{"compound": "B1 NbC", "experiment": "volume = 11.16 Å³/atom (diffraction)", "method": "GGA-PBE", "average volume per atom [Å^3/atom]": 11}
{"compound": "ordered CdS₀.₅Te₀.₅", "space_group": "P4̄m2, tetragonal", "system": "(001) in-plane biaxial strain of +1.5%", "method": "PBE+D3(BJ)", "average volume per atom [Å^3/atom]": 30}